Computed values

crystal & space group & case & observed & functional & remark & result \\
\hline
ordered HfCuGe0.5Si0.5Sb & P-4m2 & - & - & HSE06 & without LO-TO splitting & highest-frequency Γ mode without LO–TO splitting 300 cm-1 \\
VNb3O6 & P6_322 & - & - & r2SCAN & - & formation enthalpy -2.68 eV per atom \\
AgNb4 & I4/m & - & - & r2SCAN & - & density ρ 8.807 g/cm³; average nearest-neighbour interatomic distance 2.823 Å; a 7.268 Å; c lattice constant 3.423 Å; mean bond length between the Nb site and its 14 nearest neighbours 3.051 Å \\
AgH4WNSe4 & I-4 & - & - & DD-RSH-CAM & - & calculated energy gap 2.25 eV \\
Mn3Ni & I4/mmm & - & - & r2SCAN & - & net magnetization 0.85 μB/atom \\
ZrAuP2 & P4/nmm & using the CuZrP2 cell parameters & - & HSE06 & - & calculated energy gap 0.00 eV \\
B3AlN3As & Pmm2 & - & - & PBEsol & - & electronic DOS in a window of about ±0.2 eV centered on the Fermi energy 0.091 states/eV per atom \\
Ag5Y4Sr & P4/mmm & - & - & PET-OMat-S (machine-learned potential) & - & cell volume per atom 25.3 Å^3/atom \\
GaPd5P & P4/mmm & - & - & PBEsol+SOC & - & electronic DOS in a window of about ±0.2 eV centered on the Fermi energy 0.133 states/eV per atom \\
Co4FeSi2 & R-3m & - & - & PBEsol+SOC & - & net magnetization 0.62 μB/atom \\
Co2TaMg & Fm-3m & using the MgTaRu2 cell parameters & - & AM05 & doubtful: the run may have ended in a false, metastable or unconverged electronic or spin state & net magnetization 0.00 μB/atom \\
CaCu5-type LaNi5 & P6/mmm & +3.38% shear strain between [0001] and [11-20] & unstrained LaNi5 (P6/mmm): band gap = 0 eV (a metal, no gap) & PBEsol & - & calculated energy gap 0.00 eV \\
ZnHgMgTe3 & Imm2 & - & - & TPSS & - & effective mass of electrons 0.08 m_0 \\
LaSc5SiSe3S2 & Cm & - & - & r2SCAN & - & cell volume per atom 21.1 Å^3/atom \\
VNbN & P4/nmm & - & - & r2SCAN & - & formation enthalpy -1.00 eV per atom \\
In2Cu2NiRhZr2 & P-4m2 & - & - & AM05 & doubtful: it includes the strain energy of another functional's geometry & formation enthalpy -0.41 eV per atom \\
In2CdGeSb4 & I-42m & - & - & MACE-MPA-0 (machine-learned potential) & - & modulus of rigidity (Hill average) 16.09 GPa; E_VRH 42.85 GPa; stiffness matrix element C11 57.74 GPa; stiffness matrix element C12 37.17 GPa; stiffness matrix element C13 35.31 GPa; stiffness matrix element C33 51.36 GPa \\
low-temperature monoclinic BaBiO3 & P21/c & +1.2% shear strain between [010] and [100] & - & PET-OMAD-S (machine-learned potential) & - & strain energy 0.449 meV per atom; shearing stress 0.734 GPa \\
In4Al2P3As3 & P3m1 & on the lattice of In4Ga2P3As3 & - & r2SCAN0 & - & calculated energy gap 2.29 eV \\
Cu3AsS4 & Pc & - & Cu3AsS4 (Pmn21): volume = 18.37 Å³/atom (diffraction) & PET-OMat-S (machine-learned potential) & - & cell volume per atom 18.6 Å^3/atom \\
InAlPAs & P3m1 & - & - & MGGAC & - & harmonic mean of the directional hole effective masses 0.318 m_0 \\
Ni2CoFe & I4/mmm & - & - & r2SCAN & - & a 3.481 Å; c lattice constant 7.168 Å; density ρ 8.875 g/cm³; average nearest-neighbour interatomic distance 2.462 Å; shortest Ni–neighbor distance in the first coordination shell 2.462 Å; longest Ni–neighbour distance in the first coordination sphere 2.498 Å \\
Ga3CuPd4Ce2 & P-4m2 & - & - & PBEsol & - & cell volume per atom 18.0 Å^3/atom \\
In4Ni2Pt & R-3m & - & - & MACE-MPA-0 (machine-learned potential) & - & cell volume per atom 20.0 Å^3/atom \\
InCa2 & Cmcm & at 1.5 GPa & InCa2 (Pnma) at ambient pressure: volume = 32.53 Å³/atom (diffraction) & r2SCAN+D3(BJ) & - & cell volume per atom 29.8 Å^3/atom \\
NbTi2SiGe5 & C2 & at 2 GPa & - & r2SCAN & - & electronic DOS in a window of about ±0.2 eV centered on the Fermi energy 0.309 states/eV per atom \\
C12H12N2S2 & P-1 & at 3 GPa & - & B3PW91 & - & calculated energy gap 3.56 eV \\
ordered SnS1.25Te0.75 & P3m1 & uniaxially strained by -1% along [1-100] & - & r2SCAN+D3(BJ) & - & mean strain normal to the load axis 0.355 % \\
ordered Ga0.5Al0.5P0.5As0.5 & P3m1 & (0001)-plane biaxial strain: +3%, cell clamped out of plane & - & PBEsol & - & calculated direct gap Eg,dir 0.714 eV \\
PbSnPd4YMg & C2/m & at 5 GPa & - & r2SCAN & - & a 15.50 Å; b 4.629 Å; c lattice constant 8.068 Å; density ρ 10.07 g/cm³; average nearest-neighbour interatomic distance 2.748 Å; shortest Pd–neighbor distance in the first coordination shell 2.628 Å \\
NbPt2S4Te2 & C2/m & - & - & HSE06+D3(BJ) & doubtful: it includes the strain energy of another functional's geometry & formation enthalpy -0.44 eV per atom \\
CrCdInBr6 & P312 & - & - & LDA & - & effective mass of electrons 0.90 m_0 \\